Formula	Space group	Case	Theory	Remark	Result	expt.
ZnCuSn2P3Sb	P1	-	PET-OMAD-S (machine-learned potential)	-	formation energy -0.04 eV per atom	-
Ba2GeSe4	Ama2	-	PBEsol+D3(BJ)	-	volume 29.6 Å³ per atom	Ba2GeSe4 (P21/m): volume = 30.72 Å³/atom (diffraction)
Sc-Au-In-Al compound Sc3AuIn2Al3	P-62m	-	PET-OMAD-S (machine-learned potential)	-	elastic constant C44 63.66 GPa; Poisson's ratio (Hill average) 0.268; longitudinal speed of sound in a polycrystal 4.935 km/s; transverse speed of sound in a polycrystal 2.778 km/s; elastic Debye temperature 342.1 K	-
Ba-Sr-Pb compound BaSrPb	F-43m	-	TASK	-	calculated band gap 1.02 eV	-
NaLi2BrI2	I4/mmm	at a pressure of 2 GPa	AM05	-	volume 24.7 Å³ per atom	-
strontium hafnium zirconium oxide Sr2HfZrO6	Cm	-	r2SCAN	doubtful	hole mass (harmonic mean over directions) 3.048 m_e	-
L12 TaRh3	Pm-3m	-	TM	-	volume 14.4 Å³ per atom	volume = 14.38 Å³/atom (diffraction)
Mg3ZnSe2Te2	Amm2	-	PET-OMAD-S (machine-learned potential)	-	shear modulus (Hill average) 14.36 GPa; Young's modulus (Hill average) 38.71 GPa; Poisson's ratio (Hill average) 0.348; longitudinal speed of sound in a polycrystal 3.912 km/s; transverse speed of sound in a polycrystal 1.889 km/s; elastic Debye temperature 207.1 K	-